Simulation summary

[r2SCAN+rVV10] AuPO4 (space group C2/c): volume = 13.5 Å³/atom
[r2SCAN+rVV10] SnSO₄Cl₂ (space group P4/n): volume = 21.5 Å³/atom
[DFT (r2SCAN)] CaNH (space group Pmmn): volume = 11.6 Å³/atom
[DFT (r2SCAN)] Pd₂SrNaH₄ (space group P4/mmm): volume = 12.3 Å³/atom
[r2SCAN+rVV10] Li₂TeO₃ (space group C2/c): volume = 13.1 Å³/atom [experiment: Li2TeO3 (C2/m): volume 27.53 Å³/atom (diffraction)]
[DFT (PBE)] In₂PtBa (space group Cmcm): volume = 27.6 Å³/atom
[DFT (r2SCAN)] Ru₅B₇ (space group P6̄m2): volume = 9.5 Å³/atom
[vdW-DF3-opt2] BiKTeS (space group R3m): volume = 31.2 Å³/atom